{"formula": "Y2Ir2Ag", "sg": "Immm", "xc": "r2SCAN meta-GGA", "volume per atom [Å3/atom]": 21}
{"formula": "HfNi2Cu", "sg": "I-4m2, No. 119", "xc": "HSE12s", "theoretical bandgap energy [eV]": 0.0}
{"formula": "MnPdNi2", "sg": "P4/mmm, No. 123", "xc": "DFT (PBEsol)", "average DOS within approximately ±0.2 eV of the Fermi level [states/eV per atom]": 1.022, "mean carrier speed at the Fermi energy [10⁵ m/s]": 2.722, "spin polarisation near the Fermi level [%]": 5.08, "Voigt–Reuss–Hill shear modulus [GPa]": 95.85, "E_Hill [GPa]": 246.5, "elastic stiffness constant C11 [GPa]": 274.0}
{"formula": "K2ThGeSeS3", "sg": "Pm, No. 6", "xc": "r2SCAN meta-GGA", "lowest optical phonon frequency at Γ (imaginary shown as negative) [cm^-1]": -110.8, "one-third of the trace of the high-frequency dielectric tensor": 5.660, "static refractive index n(0) averaged over directions": 2.379}
{"formula": "Ti7TaC4", "sg": "R3m, No. 160", "xc": "MACE-MPA-0 (machine-learned potential)", "volume per atom [Å3/atom]": 13}
{"formula": "LaCo3Pd2", "sg": "Cmmm, No. 65", "xc": "HSE06 hybrid DFT", "remark": "doubtful: the cells may be in different spin or electronic states, so their differences needn't come from the stated change", "net spin moment [μ_B/atom]": 0.9}
{"formula": "beta-Cu2HgI4", "sg": "I-42m", "xc": "r2SCAN meta-GGA", "volume per atom [Å3/atom]": 33, "experiment": "volume 32.45 Å³/atom (diffraction)"}
{"formula": "WTaAl6", "sg": "C2/m, No. 12", "xc": "PET-OMAD-S (machine-learned potential)", "volume per atom [Å3/atom]": 15}
{"formula": "HgGa4P4Se", "sg": "R3m, No. 160", "xc": "DFT-LDA", "theoretical bandgap energy [eV]": 0.5}
{"formula": "HfTaSi", "sg": "P4/nmm", "xc": "HSE12", "average DOS within approximately ±0.2 eV of the Fermi level [states/eV per atom]": 0.278}
{"formula": "RhMn", "sg": "R-3m, No. 166", "xc": "HSE06 hybrid DFT", "remark": "not the ground state; doubtful", "average DOS within approximately ±0.2 eV of the Fermi level [states/eV per atom]": 0.779, "mean carrier speed at the Fermi energy [10⁵ m/s]": 4.875}
{"formula": "LaYCuZn", "sg": "P4mm, No. 99", "xc": "N12", "E_f [eV per atom]": -0.2}
{"formula": "Zr3Ir2NiZnAl2", "sg": "Amm2, No. 38", "case": "in the Ti3Ir2NiZnAl2 lattice", "xc": "r²SCAN+SOC", "theoretical bandgap energy [eV]": 0.0}
{"formula": "CuAuAg4", "sg": "C2/m, No. 12", "xc": "HSE06 hybrid DFT", "average DOS within approximately ±0.2 eV of the Fermi level [states/eV per atom]": 0.224, "Voigt–Reuss–Hill shear modulus [GPa]": 24.98, "E_Hill [GPa]": 69.24, "Poisson's ratio (Hill)": 0.386, "longitudinal sound velocity vl (polycrystalline) [km/s]": 3.436, "transverse sound velocity vt of the polycrystalline aggregate [km/s]": 1.482}
{"formula": "ordered BeCd0.5Zn1.5Te3", "sg": "P3m1, No. 156", "case": "shear strain of +3% between the [1-100] and [11-20] directions", "xc": "r2SCAN meta-GGA", "remark": "without LO-TO splitting", "highest Γ-point phonon frequency [cm^-1]": 480}
{"formula": "K5PS", "sg": "P4/mmm, No. 123", "xc": "PET-OMat-S (machine-learned potential)", "Voigt–Reuss–Hill shear modulus [GPa]": 10.15, "E_Hill [GPa]": 25.19, "elastic stiffness constant C11 [GPa]": 32.55, "elastic stiffness constant C12 [GPa]": 6.66, "elastic stiffness constant C13 [GPa]": 10.96, "elastic stiffness constant C33 [GPa]": 24.31}
{"formula": "MgNiSc2", "sg": "P4/mmm, No. 123", "xc": "r2SCAN meta-GGA", "theoretical bandgap energy [eV]": 0.0}
{"formula": "MgHgTe2", "sg": "P3m1", "xc": "LDA+SOC", "B0 [GPa]": 42}
{"formula": "ordered In0.8Ga0.2P0.8As0.2", "sg": "Imm2, No. 44", "case": "in the In4GaP4Sb lattice", "xc": "PET-MAD-S 1.6 (machine-learned potential)", "lowest optical phonon frequency at Γ (imaginary shown as negative) [cm^-1]": 51.26}
{"formula": "ordered Ba0.5Sr0.5O2", "sg": "Cmmm, No. 65", "case": "under biaxial strain of -1% in the (100) plane", "xc": "PBEsol+D3", "volume per atom [Å3/atom]": 15}
{"formula": "SrCaPt2Ga", "sg": "Imm2, No. 44", "xc": "rev-vdW-DF2", "remark": "doubtful: it includes the strain energy of another functional's geometry", "E_f [eV per atom]": -0.9}
{"formula": "Nb5Mo", "sg": "Cmmm, No. 65", "xc": "PET-OMat-S (machine-learned potential)", "E_f [eV per atom]": 0.0}
{"formula": "ordered Cs0.5Rb1.5KAs", "sg": "P3m1, No. 156", "case": "under an applied pressure of 3 GPa", "xc": "DFT (PBEsol)", "theoretical bandgap energy [eV]": 0.2}
{"formula": "ordered In0.75Ga0.25Se0.75S0.25", "sg": "R3m, No. 160", "case": "under an applied pressure of 3 GPa", "xc": "r²SCAN+D3(BJ)", "ΔV/V [%]": -7.791}